First-principles data

crystal, symmetry, functional, volume [Å³ per atom], experiment
TlF, Pbcm, r²SCAN+rVV10, 20.4, volume = 21.68 Å³/atom (diffraction)
NbRe, "Pm-3m, No. 221", PBE, 16.4, -
CuGaI4, "I-4, No. 82", r²SCAN, 37.9, volume = 35.91 Å³/atom (diffraction)
RbBaH3, "P4/nmm, No. 129", r²SCAN, 21.7, -
NpAsTe, "P21/m, No. 11", r²SCAN, 26.7, -
NpO3F, Cmcm, r²SCAN+rVV10, 14.6, -
Ca3In2O6, "C2/m, No. 12", r²SCAN, 13.8, -
W7B2, "Cmmm, No. 65", r²SCAN, 13.5, -
LaNi2P2, I4/mmm, PBE, 15.6, volume = 15.47 Å³/atom (diffraction)
PrPt5, P6/mmm, r²SCAN, 18.5, volume = 18.10 Å³/atom (diffraction)
layered perovskite NaYTiO4, "Pbcm, No. 57", r²SCAN, 12.4, -
Ir7Al, "P4/mmm, No. 123", r²SCAN, 14.1, -
LaAgSi, "I41md, No. 109", r²SCAN, 23.8, -
K2S, Fm-3m, r²SCAN, 33.9, volume = 33.65 Å³/atom (diffraction)
Ag2WSe4, I-42m, vdW-DF-cx, 25.9, -
Ni2Th3N5, "Immm, No. 71", r²SCAN, 13.6, -
Cs2CaH4, I4/mmm, r²SCAN+rVV10, 22.7, -
LaAu, "Fm-3m, No. 225", PBE, 30.5, -
BaAl2O(BO3)2, "R32, No. 155", r²SCAN+rVV10, 14.8, -
Zn3Sb4O6F6, I-43m, r²SCAN, 14.3, "volume = 14.14 Å³/atom (293 K, diffraction)"
Li3AuRe4O8F16, "Pmm2, No. 25", r²SCAN+rVV10, 13.2, -
LiReO2F4, P-421m, HSE06+D3, 12.3, -
CoNiGa2Ge, "P3m1, No. 156", r²SCAN, 13.4, -
Ba3GeO, Pnma, r²SCAN+rVV10, 30.5, -
Pt2Si3, "P63/mmc, No. 194", r²SCAN, 15.9, -
double perovskite Ba2CoWO6, -, r²SCAN+U, 13.4, volume = 13.33 Å³/atom (diffraction)
Nd2Ni2Ga, "Immm, No. 71", r²SCAN, 19.6, -
SrAg2Si2, "I4/mmm, No. 139", PBE, 20.5, volume = 20.11 Å³/atom (diffraction)
cubic zirconium(IV) carbide, -, r²SCAN+rVV10, 13.0, "volume = 12.98 Å³/atom (298 K, diffraction)"
CuI, R3m, r²SCAN, 27.1, CuI (F-43m): volume = 29.08 Å³/atom (diffraction)
KPtGe2As, "I4mm, No. 107", r²SCAN+rVV10, 20.7, -
Na2SiS3, Cmc21, r²SCAN+rVV10, 23.5, -